Task: estimate the HSEsol result for a (110) slab of ZrTiPd₂ in P4/mmm, No. 123 (thickness t = 8.7 Å) (remark: doubtful: it includes the strain energy of another functional's geometry).
Answer: surface energy per unit area 1.76 J/m²

Q: What does DFT-r2SCAN give for the (10-10) surface of MgLaPt2Al2 in P-3m1 (11.4 Å film)?
A: The workfunction is 4.34 eV.

Task: estimate the PET-MAD-S 1.6 (machine-learned potential) result for WSnF₅ in C2/c, No. 15 (remark: without LO-TO splitting).
Answer: top zone-centre optical mode 535 cm-1

Task: estimate the sX-LDA result for BaSi2 in P4332 (remark: doubtful: the gap is so narrow that the bands may be crossed or inverted).
Answer: calculated band gap 0.09 eV
Experimentally, BaSi2 (Pnma) has a band gap of 1.24 eV (diffuse reflectance).

Q: What does OFR2 give for Ti₂NbSn in P4/mmm, No. 123?
A: The density of states N(E) averaged over approximately EF ± 0.4 eV is 0.892 states/eV per atom.

Q: What does rMS-RPBEl give for Vac_C× (site 2 of 2) in Ta₅Nb₃C₂N₂ in P3m1, No. 156 (supercell of 48 atoms)?
A: The density of states N(E) averaged over approximately EF ± 0.4 eV is 0.424 states/eV per atom.

Q: What does DFT-HSE06 give for a (001) slab of La₈Al₂Ge in C2/m, No. 12 (thickness t = 13.4 Å)?
A: The calculated band gap is 0.00 eV.

Q: What does DFT-r2SCAN give for the (11-20) surface of BaSrPd2P2 in P-3m1 (6.2 Å film)?
A: The calculated band gap is 0.00 eV.

Task: estimate the DFT-PBEsol result for a (001) surface slab of Ca₃Ni₄In₄ (≈8-Å-thick layer with the outermost In substituted by Tl, indices in the ordered crystal's lattice basis).
Answer: density of states N(E) averaged over approximately EF ± 0.2 eV 0.763 states/eV per atom

Q: What does DFT-r2SCAN give for ScIn₄GaN₆ in P3, No. 143?
A: The lattice constant a is 6.033 Å and the unit-cell parameter c is 5.563 Å.

Q: What does DFT-HSE06 give for a (10-10) film of Mg2Eu (about 11 Å thick, with Y for the outermost Eu)?
A: The net magnetization is 1.23 μB/atom.

Task: estimate the DFT-r2SCAN result for Vac_Te× (site 1 of 2) in Pb₈S₃SeTe₄ in R-3m, No. 166 (relative to the pure elements, supercell of 32 atoms).
Answer: formation energy E_f 2.30 eV

Task: estimate the r²SCAN+SOC result for a (11-20) slab of LaPdGaAl in R3m, No. 160 (thickness t = 8.5 Å).
Answer: workfunction 3.72 eV

Q: What does MACE-MPA-0 (machine-learned potential) give for Sc3BiSbTe in C2?
A: The formation energy from the elements is -0.94 eV atom⁻¹.

Task: estimate the DFT-r2SCAN result for a (100) slab of LaRhSn₂ in Cmcm, No. 63 (thickness t = 6.8 Å).
Answer: density of states N(E) averaged over approximately EF ± 0.2 eV 0.810 states/eV per atom

Q: What does DFT-HSE06 give for Ta_Po in Cs₂PoI₆ in Fm-3m, No. 225 (1/4 substitution) (remark: doubtful: it includes the strain energy of another functional's geometry)?
A: The substitution energy is -1.16 eV.